When CuPt-ordered InAlP$_2$ is calculated with PW91 (remark: doubtful: it includes the strain energy of another functional's geometry), the E$_{form}$ is -0.4 eV/atom.
We ran CHGNet 0.3.0 (machine-learned potential) on CuCrO$_2$ (cuprous chromite) [C2/m, No. 12] (-1% biaxial strain in the (001) plane) (remark: doubtful) and found that its volume per atom is 11 Å3/atom. Experimentally, unstrained CuCrO2 (R-3m) has a volume of 10.91 Å³/atom (diffraction).
We ran r2SCAN+rVV10 on WMoTeSe3 [P1] (+1% uniaxial strain along [001]) and found that its longest Se bond length in the first coordination shell is 2.548 angstrom and its ⟨ε$_⊥$⟩ is -0.191 %.
We ran GW (G₀W₀@PBE) on In$_2$SeS [R3m, No. 160] and found that its computed lowest direct bandgap is 1.173 eV.
We ran PBE on NaFeO$_2$ (sodium ferrite) [C2/m, No. 12] and found that its largest local magnetic moment (spin contribution) is 3.802 μB. In the lab, NaFeO2 (β, Pna21) shows an ordered moment of 4.2 μB (for Fe, 290 K).
We ran PET-MAD-S 1.6+D3(BJ) (machine-learned potential) on InAlN2 [Cm] and found that its E$_{form}$ is -0.9 eV/atom.
We ran PBE on YSc$_2$In$_2$N$_5$ [Immm, No. 71] (remark: doubtful) and found that its average electron effective mass is 0.62 m0.
When Hf4ZrO10 [C2/m] is calculated with PBEsol (remark: doubtful), the directional harmonic mean hole mass ⟨1/m$_h$*⟩⁻¹ is 0.704 m0.
We ran PBEsol on akimotoite (magnesium metasilicate) and found that its E$_{form}$ is -2.9 eV/atom. In experiments on it, the formation enthalpy is -1486.6 kJ/mol (ilmenite, 298 K).
When SrGd$_2$Nb$_2$O$_9$ [Cmc2$_1$, No. 36] is calculated with PBE+U, the E$_{form}$ is -3.4 eV/atom.
When Ge$_2$BiGaTe$_5$ [P3m1, No. 156] is calculated with PBE, the computed band gap is 0.0 eV.
We ran PET-OMAD-S (machine-learned potential) on TaNbN$_2$ [P$\bar{3}$m1, No. 164] (+2.4% biaxial strain in the (0001) plane) and found that its volume per atom is 11 Å3/atom.
When NaTiSi2O6 [C2/c] (+1.5% uniaxial strain along [100]) is calculated with PBE, the volume per atom is 11 Å3/atom. Experimentally, unstrained NaTiSi2O6 (C2/c) has a volume of 10.94 Å³/atom (260 K, diffraction).
When PdPtGeSi [Pm, No. 6] is calculated with r2SCAN, the computed band gap is 0.0 eV.
When MgCdSiGeO$_6$ [R3, No. 146] is calculated with MACE-MPA-0 (machine-learned potential), the volume per atom is 10 Å3/atom.
We ran GFN1-xTB (tight binding) on a 2D sheet of WS$_2$ (tungsten disulfide) (-1% biaxial strain in its plane) and found that its energy difference ΔE with respect to the unstrained lattice is 2.647 meV atom⁻¹ and its average in-plane stress (tensile positive) is -1.456 N/m.